compound  symmetry  case  experiment  method  remark  result
FeCoMn₂  F4̄3m, No. 216  under biaxial strain of +2% in the (111) plane, other dimensions fixed  -  MACE-MPA-0 (machine-learned potential)  -  energy relative to the unstrained cell 7.751 meV/atom; mean in-plane stress, positive in tension 5.312 GPa
ordered Sn₀.₂₅Si₀.₂₅Ge₀.₅  P3m1, No. 156  under biaxial strain of +2% in the (0001) plane, other dimensions fixed  -  PBE  -  computed band gap 0.0 eV
Ti2NbN3  Immm  -1.5% uniaxial strain along [100]  -  PBE  -  longest distance from Ti to its first shell of neighbours 2.161 Å; mean transverse strain 0.429 %
hcp thallium  -  -  C13 29 GPa (hexagonal, single crystal, 298 K, adiabatic), C33 54.9 GPa (α-Tl, hcp), C44 7.3 GPa (hexagonal, single crystal, 298 K, adiabatic), Poisson's ratio 0.45 (α-Tl, hcp), longitudinal speed of sound 1630 m/s (hcp), transverse speed of sound 480 m/s  revPBE  -  elastic constant C13 16.46 GPa; elastic constant C33 39.29 GPa; elastic constant C44 7.16 GPa; Poisson's ratio (Hill average) 0.398; longitudinal speed of sound in a polycrystal 1.651 km/s; transverse speed of sound in a polycrystal 0.681 km/s
tetragonal SiS2  I-42d  +0.8% biaxial strain in the (001) plane  -  GW (G0W0@PBE)  -  computed smallest direct gap 4.778 eV
FePtPdNi  Pmmm, No. 47  -  -  PW91  -  volume 14 Å³/atom
Co₆TiSiGe₅  P6mm, No. 183  under uniaxial strain of -0.75% in the [0001] direction  -  PBE  -  net moment 0.0 μB/atom
CsAgCrO₃  C2/c, No. 15  -  -  r2SCAN  -  largest spin moment on one atom 1.990 μB
Mn₂SeSO₈  Amm2, No. 38  biaxial ε_∥ = +2%, (001) plane  -  PBE  -  net moment 0.8 μB/atom
SnBr2  Pnma  -3.6% biaxial strain in the (001) plane  unstrained SnBr2 (Pnma): band gap 3.4 eV  HSE06@PBE  -  computed band gap 3.0 eV
stannite Ag₂ZnSiS₄  -  -  -  SevenNet-0 (machine-learned potential)  -  shear modulus (Hill average) 14.28 GPa; Young's modulus (Hill average) 39.19 GPa; elastic constant C11 61.81 GPa; elastic constant C12 43.71 GPa; elastic constant C13 44.30 GPa; elastic constant C33 72.77 GPa
silver indium tungstate (AgInW₂O₈)  P2/c, No. 13  biaxial ε_∥ = -1.6%, (001) plane  AgInW2O8 (P2/c): band gap 3.12 eV (nanostructure, UV-vis diffuse reflectance)  PBE0@PBE  -  computed band gap 4.5 eV
Sn2OH2  C2/m  -0.75% biaxial strain in the (010) plane  -  LDA  -  energy relative to the unstrained cell 0.449 meV/atom; mean in-plane stress, positive in tension -0.637 GPa
zinc-blende tin carbide  -  -  -  MS2  -  mean electron mass 0.07 m_e
ordered Hf₀.₅Ti₀.₅O₂  P2₁/m, No. 11  -  -  PBEsol  -  computed smallest direct gap 2.814 eV
ordered Ba₀.₈Sr₀.₂O  I4/mmm, No. 139  -  -  PBEsol  doubtful  mean electron mass 0.53 m_e
CdCl2-type NiCl2  R-3m  -1.5% biaxial strain in the (0001) plane  unstrained NiCl2 (CdCl2 type, R-3m): ordered moment 2.11 μB (for Ni)  r2SCAN  -  largest spin moment on one atom 1.554 μB
ZrSnGeSi₃N₈  R3m, No. 160  under uniaxial strain of +2.4% in the [0001] direction  -  r2SCAN  -  mean electron mass 0.19 m_e
ordered In₀.₂₅Ga₀.₇₅Se  P3m1, No. 156  -  -  PBE+D3(BJ)  -  volume 26 Å³/atom
Sr₂ZrSnO₆  C2/m, No. 12  -  -  PBE  -  mean distance from the Zr site to its 6 nearest neighbours 2.094 Å
RuGa₃  P4₂/mnm, No. 136  -  -  HSE06@PBE  -  computed band gap 0.9 eV
RhCoCuNi  C2, No. 5  -  -  PBEsol  -  net moment 0.8 μB/atom
wurtzite cadmium telluride  -  -  CdTe (F-43m): formation enthalpy -92.5 kJ/mol (single crystal, 298 K)  MACE-MPA-0 (machine-learned potential)  -  energy of formation -0.5 eV/atom
bismuth (Bi)  P4/nmm, No. 129  -  -  PW91  doubtful  density of states within about 0.4 eV of the Fermi level 0.593 states/eV per atom
Al₃PAsSb  P3m1, No. 156  -  -  PBEsol  -  computed band gap 0.4 eV
Pr₂CuS₄  I4/mmm, No. 139  -  -  PBEsol  -  energy of formation -1.5 eV/atom
BAl₃As₄  Amm2, No. 38  biaxial ε_∥ = -1.5%, (100) plane  -  PBEsol  -  mean electron mass 0.18 m_e
ordered Hf₀.₂Ti₀.₈N  C2/m, No. 12  -  -  PBE  -  computed band gap 0.0 eV
Pt₃Zn₃In₂  Pmm2, No. 25  -  -  PBEsol  doubtful  lattice constant c 5.307 Å
wurtzite aluminum nitride  P6₃mc, No. 186  -  AlN (F-43m): highest zone-centre phonon 646 cm⁻¹ (film, infrared spectroscopic ellipsometry)  vdW-DF-C09  without LO-TO splitting  top optical phonon 708 cm-1
La₄P₂S₃  P6̄m2, No. 187  -  -  MACE-MPA-0 (machine-learned potential)  -  bulk modulus 54 GPa
zinc-blende GaP  F-43m  -  band gap 2.24 eV (sphalerite, 298 K)  GW (G0W0@PBE)  -  computed band gap 2.2 eV